Zn6S5Se (space group P3m1)
functional: SevenNet-0 (machine-learned potential)
average volume per atom: 21 Å³/atom

Sn7Si5 (space group P3m1), at 1.5 GPa
functional: DFT-PBEsol
average volume per atom: 27 Å³/atom

Cd3ZnSSe3 (space group Cm), ε_biax = +2% in the (001) plane
functional: Stillinger-Weber (force field)
average volume per atom: 26 Å³/atom

cubic BaTiO3 (space group Pm-3m), at p = 6 GPa
functional: DFT (LDA)
average volume per atom: 12 Å³/atom
experiment: BaTiO3 (Pm-3m) at ambient pressure: volume = 12.86 Å³/atom (diffraction)